[PBEsol] TaW4N5 in Cm, neutral Ta-on-W antisite (site 1 of 2), 30-atom cell: density of states within about 0.4 eV of the Fermi level = 0.423 states/eV per atom
[r2SCAN+rVV10] θ-manganese mononitride in #139: density of states within about 0.4 eV of the Fermi level = 0.305 states/eV per atom, largest spin moment on one atom = 3.446 μB [lab value: MnN (theta-MnN, tetragonally distorted NaCl type, I4/mmm): ordered moment = 3.3 μB (for Mn, 300 K, neutron powder diffraction)]
[optB88-vdW] SrNb6Sn6 in P6/mmm: density of states within about 0.4 eV of the Fermi level = 0.592 states/eV per atom
[LDA] HfTiI6 in P-31m, neutral I vacancy, 24-atom cell: density of states within about 0.4 eV of the Fermi level = 0.571 states/eV per atom, spin polarisation near the Fermi level = 58.67 %, net spin moment of the cell = 3.006 μB, largest spin moment on one atom = 1.243 μB
[r2SCAN] Zr4ZnO2 in #11: density of states within about 0.4 eV of the Fermi level = 0.465 states/eV per atom
[PBEsol+SOC] ruthenium(IV) oxide in #205: density of states within about 0.4 eV of the Fermi level = 0.546 states/eV per atom
[LDA] CaLaSe2 in #141, neutral Se-site vacancy (V_Se), calculated in a cell of 32 atoms: density of states within about 0.4 eV of the Fermi level = 0.397 states/eV per atom
[mBEEF] TaSi6C7 in #160, N incorporated on the C sublattice (N_C) (site 2 of 7), 4.76% N-doped (remark: doubtful: the average over energy may be far from the value at the Fermi level itself, and can even change the other way): density of states within about 0.4 eV of the Fermi level = 0.136 states/eV per atom
[r2SCAN+rVV10] Co4PtAl5 in #123, neutral Co-site vacancy (V_Co) (site 2 of 2), calculated in a cell of 40 atoms: density of states within about 0.4 eV of the Fermi level = 0.372 states/eV per atom
[LDA] V4AgTe8 in I-4m2, S substituting for Te (4-fold site), 1 in 16: density of states within about 0.4 eV of the Fermi level = 0.605 states/eV per atom, spin polarisation near the Fermi level = 30.58 %, net spin moment of the cell = 12.22 μB, largest spin moment on one atom = 1.942 μB
[r2SCAN+D3(BJ)-ATM] MgSc2In in #225, neutral Mg-site vacancy (V_Mg), calculated in a cell of 32 atoms: density of states within about 0.4 eV of the Fermi level = 0.782 states/eV per atom
[r2SCAN] Mg7Sn in I4/mmm, In substituting for Sn, 1 in 9: density of states within about 0.4 eV of the Fermi level = 0.367 states/eV per atom